Calculated properties

Crystal; Symmetry; Case; experiment; Functional; Result
2H-SiC; -; -; SiC (3C, F-43m): smallest direct gap = 6.0 eV (298 K); GW (G0W0@PBE); theoretical minimum vertical band gap 4.903 eV
LiNbS3; R3c; -1.5% (0001) biaxial strain; -; PBE0@PBE; theoretical minimum vertical band gap 2.567 eV
Si2N2O; Cmc21; +2% biaxial strain in the (001) plane; -; LDA; theoretical minimum vertical band gap 4.723 eV
wurtzite BeTe; P63mc; -2.4% biaxial strain in the (0001) plane; unstrained BeTe (F-43m): smallest direct gap = 4.1 eV (298 K); GGA-PBE; theoretical minimum vertical band gap 3.005 eV
Pb3ZrTi2O9; Pmm2; -; -; HSE06; theoretical minimum vertical band gap 3.600 eV
InGa2Al3P6; Pm; +1.5% biaxial strain in the (010) plane, other dimensions held; -; GLLB-SC; theoretical minimum vertical band gap 2.574 eV
InAlO3; R3c; -; -; TASK; theoretical minimum vertical band gap 4.011 eV
rutile MgF2; -; +1.6% (001) biaxial strain, out-of-plane dimension fixed; unstrained MgF2 (P42/mnm): band gap = 12.2 eV; GGA-PBE; theoretical minimum vertical band gap 6.665 eV
ordered Ge0.125Si0.875; P-43m; +1% [111] uniaxial strain; -; GGA-PBE; theoretical minimum vertical band gap 0.391 eV
CaO; -; at a pressure of 8 GPa; CaO (NaCl structure, Fm-3m) at ambient pressure: smallest direct gap = 6.88 eV (2 K, at X); GW (G0W0@LDA); theoretical minimum vertical band gap 6.569 eV
spinel MgAl2S4; -; -; MgAl2S4 (Pnma): optical gap = 4.33 eV (at 13 K, by optical absorption, on a single crystal); HSE06@PBE; theoretical minimum vertical band gap 3.512 eV
Ba2TiSnO6; P4mm; on the lattice of Pb2TiSnO6; -; LDA; theoretical minimum vertical band gap 3.238 eV
BiS2; C2/m; -; -; HSE06@PBE; theoretical minimum vertical band gap 1.828 eV
Pb2OF2; C2/m; cell parameters taken from Sn2OF2; -; rev-vdW-DF2; theoretical minimum vertical band gap 2.693 eV
ordered Sn0.75Si0.25O2; R-3; cell parameters taken from Sn3GeO8; -; HSE06@PBE; theoretical minimum vertical band gap 1.933 eV
HfMoO5; C2/m; -; -; HSE06@PBE; theoretical minimum vertical band gap 3.658 eV
InGaO3; R3c; +3% (11-20) biaxial strain; unstrained InGaO3 (β-Ga2O3 type, C2/m): band gap = 3.3 eV (approximate); HSE06@PBE; theoretical minimum vertical band gap 2.655 eV
Ga2SeS; -; sheet; -; HSE06@PBE; theoretical minimum vertical band gap 2.921 eV
ordered GaP0.4As0.4Sb0.2; I-4m2; -; -; HSE06+D3(BJ); theoretical minimum vertical band gap 1.360 eV
ordered Mg0.4Zn0.6S0.6Se0.4; R3m; -; -; GGA-PBE; theoretical minimum vertical band gap 1.948 eV
WMoO6; P21/m; -; -; HSE06; theoretical minimum vertical band gap 3.144 eV
cubic HfO2; -; at a pressure of 3 GPa; HfO2 (phase not stated) at ambient pressure: smallest direct gap = 5.9 eV; GW (G0W0@PBEsol); theoretical minimum vertical band gap 5.381 eV
In5GaAs6; P-4m2; at a pressure of 0.5 GPa; -; PBEsol0; theoretical minimum vertical band gap 1.105 eV
InGaP2; P-4m2; on the lattice of InGaAs2; unstrained InGaP2 (alloy, F-43m): band gap = 1.9 eV (295 K); r²SCAN; theoretical minimum vertical band gap 0.709 eV
ordered Mg0.5Cd0.5SnO3; R3; +0.75% (11-20) biaxial strain; -; GGA-PBE; theoretical minimum vertical band gap 1.647 eV
MoCl6; Im-3m; -; -; HSE06@PBE; theoretical minimum vertical band gap 2.849 eV
GaP; -; at a pressure of 4 GPa; GaP (zincblende, F-43m) at ambient pressure: smallest direct gap = 2.8 eV (0 K); HSE06@PBE; theoretical minimum vertical band gap 2.883 eV
ordered ZrS1.5Se0.5; -; isolated sheet, cell parameters taken from Sn2S3Se; -; r2SCAN+rVV10; theoretical minimum vertical band gap 1.247 eV
Ga2AlSb3; P3m1; -; -; GW (G0W0@LDA); theoretical minimum vertical band gap 0.862 eV
Sc3YAl2N6; Cm; -; -; WC; theoretical minimum vertical band gap 2.633 eV
rutile-type FeF2; -; -1% (001) biaxial strain; unstrained FeF2 (P42/mnm): ordered moment = 4 μB (for Fe, 23 K); HSE06; "theoretical minimum vertical band gap 3.938 eV; largest local magnetic moment (spin contribution) 3.724 μ_B"
CaFCl; P63/mmc; +1.5% [1-100] uniaxial strain; -; GGA-PBEsol; theoretical minimum vertical band gap 5.402 eV